Calculated properties

We ran DD-RSH-CAM on a substitutional Pt impurity at the Ti site (PtTi) in O₂Ti-II (site fraction 1/8) and found that its calculated widest gap near the Fermi level is 4.006 eV and its calculated gap between filled and empty levels is 4.006 eV. As measured, O2Ti (Pbcn) has a band gap of 3.18 eV (powder, nanostructure, valence-loss EELS and UV-VIS diffuse reflectance). We ran GGA-PBEsol on the (11-20) surface of RuTlF6 (R-3m) (7.7 Å film) and found that its largest spin moment on one atom is 1.691 μB. We ran LDA on RhPt2Cu2Ni3 (C2/m) (remark: doubtful: it includes the strain energy of another functional's geometry) and found that its energy of mixing from RhPt2Cu5 and RhPt2Ni5 in the I4/mmm structure is -16.88 meV/atom. We ran r²SCAN on a substitutional Rb impurity at the Sr site (Rb_Sr) in O₅SrTiV (#15) (site fraction 1/4) (remark: doubtful: the cells may differ in a second way, such as a distortion that only some of them made, so their differences needn't come from the stated change) and found that its density of states within about 0.4 eV of the Fermi level is 0.140 states/eV per atom, its spin polarisation near the Fermi level is 91.36 % and its largest spin moment on one atom is 0.987 μB. When the (11-20) surface of Zr4RuAlC2 (P-6m2) (8.1 Å film) is calculated with r2SCAN+SOC, the calculated band gap is 0.00 eV. When Pt₄Ti(001) (#74) (14.0 Å thick film) is calculated with HSE06, the work function is 4.73 eV. When a nanosheet of Se₂Zr (#166) (1-layer-thick film) is calculated with r2SCAN+D3(BJ)-ATM, the hole mass (harmonic mean over directions) is 0.201 m_e. We ran GGA-PBEsol on the neutral At vacancy (VAt) (7-fold site) in AtBaH₂ (#8) (32-atom simulation cell) and found that its net spin moment of the cell is 1 μB and its largest spin moment on one atom is 0.024 μB. When the neutral Ir vacancy (VIr) in IrO₄Ti (#31) (48-site supercell, all Δμ = 0 relative to the elemental phases) is calculated with HSE06 (remark: doubtful: it includes the strain energy of another functional's geometry), the formation energy is 4.22 eV. We ran r²SCAN on Au₂Pd₂Ti₃Zr₅ (#44) and found that its density is 8.729 g/cm³, its mean distance to the nearest neighbour is 2.865 Å, its lattice constant a is 4.533 Å, its lattice constant b is 4.550 Å, its lattice constant c is 22.26 Å and its mean distance from Zr to its 13 nearest neighbours is 3.084 Å. We ran HISS on the (110) surface of Ca3CuN2O (P4/mmm) (7.4 Å film) and found that its work function is 3.53 eV. When the neutral Al vacancy (VAl) (site 4 of 4) in Al₄GaN₆Sc (#156) (36-atom simulation cell) is calculated with r²SCAN, the net spin moment of the cell is 2.999 μB and the largest spin moment on one atom is 0.509 μB. We ran WC on a substitutional Ag impurity at the Ta site (AgTa) (11-fold site) in Si₃Ta₅ (#69) (site fraction 1/20) (remark: doubtful: it includes the strain energy of another functional's geometry) and found that its substitution energy is 2.53 eV. We ran PBEsol+DMFT on CoNi₄Pt₅ (#123) and found that its largest lasting moment of a d shell in the paramagnet is 1.244 μB, its largest instantaneous moment of a d shell is 1.782 μB and its mass enhancement of the quasiparticles is 1.930. When a substitutional vanadium impurity at the W site (site 3 of 4) in CCr₃N₆W₄ (#156) (doped with 25% vanadium) is calculated with r²SCAN, the density of states within about 0.4 eV of the Fermi level is 0.608 states/eV per atom. When GeInTe₃(010) (#11) (8.5 Å thick film) is calculated with WC (remark: doubtful: it includes the strain energy of another functional's geometry), the surface energy is 0.38 J/m².